When MoReS₂Te₂ (Imm2) is calculated with PET-OMAD-S (machine-learned potential), the average volume per atom is 21.4 Å³ per atom. When Hf₅TiMo₂N₄ (C2) is calculated with r2SCAN, the average volume per atom is 14.3 Å³ per atom. When wurtzite GaN (P6₃mc) is calculated with GFN1-xTB (tight binding), the average volume per atom is 13.0 Å³ per atom. In the lab, it shows a volume of 11.52 Å³/atom (diffraction). When In₆AsSb₅ (Cm) is calculated with PET-OMat-S (machine-learned potential), the average volume per atom is 35.3 Å³ per atom. We ran PBEsol on In₄AsPSb₂ (Pm) and found that its average volume per atom is 31.2 Å³ per atom. When InGaAl2O6 (Cm) is calculated with PBEsol, the average volume per atom is 11.0 Å³ per atom. We ran PET-OMat-S (machine-learned potential) on Rb₃Bi (P6₃/mmc) and found that its average volume per atom is 54.0 Å³ per atom. We ran r2SCAN on Al₃GaN₄ (P4̄3m) and found that its average volume per atom is 10.7 Å³ per atom. When NiCuAl₂ (P4/mmm) is calculated with MACE-MPA-0 (machine-learned potential), the average volume per atom is 12.5 Å³ per atom. When TaV₃ (Fm3̄m) is calculated with PBEsol, the average volume per atom is 14.2 Å³ per atom. We ran PBE on LaAsO3 (P21/m) and found that its average volume per atom is 14.6 Å³ per atom. We ran PBEsol on SnSi (P6₃mc) and found that its average volume per atom is 26.9 Å³ per atom. When CeRuPO (P4/nmm) is calculated with PBE, the average volume per atom is 16.2 Å³ per atom. When Nb2As3P (Cm) is calculated with PET-OMAD-S (machine-learned potential), the average volume per atom is 17.3 Å³ per atom. When wurtzite InP (P6₃mc) is calculated with PBE, the average volume per atom is 26.4 Å³ per atom. In the lab, InP (F-43m) shows a volume of 25.03 Å³/atom (diffraction). We ran r2SCAN+D3(BJ) on K₂S₃ (Cmc2₁) and found that its average volume per atom is 26.3 Å³ per atom. When it is measured, the volume is 27.08 Å³/atom (diffraction). When Rb2SnI6 (Fm-3m) is calculated with r2SCAN, the average volume per atom is 44.6 Å³ per atom. Experimentally, Rb2SnI6 (Fm-3m) has a volume of 43.36 Å³/atom (diffraction). We ran MACE-MPA-0 (machine-learned potential) on AlB2-type YB₂ and found that its average volume per atom is 11.9 Å³ per atom. In the lab, it shows a volume of 12.12 Å³/atom (diffraction). We ran PBEsol on Cu2InAlO4 (C2/m) and found that its average volume per atom is 11.8 Å³ per atom. We ran revPBE+D3(BJ) on RbBC₇ (Amm2) and found that its average volume per atom is 14.0 Å³ per atom. When SiGe (Ama2) is calculated with GFN1-xTB (tight binding), the average volume per atom is 23.1 Å³ per atom. When Sn₃Si (P4̄m2) is calculated with BLYP, the average volume per atom is 34.6 Å³ per atom. When TaZrS₄ (P2/m) is calculated with vdW-DF-cx, the average volume per atom is 20.3 Å³ per atom. We ran PBEsol on alpha-quartz SiO₂ and found that its average volume per atom is 12.9 Å³ per atom. In the lab, SiO2 (P3221) shows a volume of 12.56 Å³/atom (diffraction).